With GGA-PBEsol, we obtain for orthorhombic Ag₂RaGeS₄ [I222] a density of 5.61 g/cm³.

Calculations on HfTi2 [P6/mmm] with r²SCAN yield a formation energy of -0.01 eV per atom.

With r2SCAN+rVV10, we obtain for tetragonal CsTl₄BrF₄ [P4mm] a calculated band gap of 2.56 eV.

Calculations on orthorhombic potassium vanadium oxide (KVO₃) [Pbcm] with r²SCAN yield a shear modulus of 12 GPa and a Young's modulus of 31 GPa.

With r2SCAN+rVV10, we obtain for tetragonal cesium copper fluoride (CsCu₂F₅) [I4₁md] a largest altermagnetic splitting of 0.24 eV, a mean altermagnetic splitting of 0.062 eV and a lead of the best altermagnetic order over the best other of 13.5 meV per magnetic atom.

Calculations on P2S16 [P1] with r2SCAN+D4 yield a density of 1.95 g/cm³.

With r²SCAN, we obtain for Li2W2P3Cl [P63/mmc] a formation energy of -0.88 eV per atom.

With GGA-PBEsol, we obtain for tetragonal samarium silver antimonide (SmAg₅Sb₂) [P4/nmm] an energy to lift an f electron into the empty bands, in the Hubbard-I limit of 5.9 eV.

With r2SCAN+rVV10, we obtain for monoclinic CrPCl₈ [C2/c] (remark: the magnetic order is undecided) a net magnetic moment of 0.30 μB per atom.

With r2SCAN+rVV10, we obtain for AuO [I41/a] a volume of 15.4 Å³ per atom.

With r2SCAN+rVV10, we obtain for orthorhombic La₂NCl₃ [Ibam] a calculated band gap of 3.63 eV.

With GGA-PBE, we obtain for tetragonal copper titanium sulfide (Cu₄TiS₄) [I-42m] a density of 4.52 g/cm³, an energy above competing phases of -56 meV/atom and a cohesive energy of 4.13 eV/atom.

Calculations on rock-salt GaN [Fm-3m] with r2SCAN+rVV10 yield a volume of 9.3 Å³ per atom. Measurements on GaN (P63mc) find a volume of 11.52 Å³/atom (diffraction).

Calculations on Ba3FeO5 [Ibam] with r2SCAN+U yield a largest atomic moment of 3.04 μB, a magnetisation of 0.00 T and a lead of parallel spins over the best other order of -1 meV per magnetic atom.

Calculations on monoclinic nickel phosphide (NiP₂) [P2₁/c] with HSE yield a calculated band gap of 0.00 eV. Experiment gives NiP2 (monoclinic, C2/c) a band gap of 0.5 eV (polycrystal, thermal gap, extrapolated to 0 K, resistivity versus temperature).

Calculations on monoclinic Ni(NH₃)₂I₂ [C2/m] with r2SCAN+rVV10 yield a calculated band gap of 1.31 eV.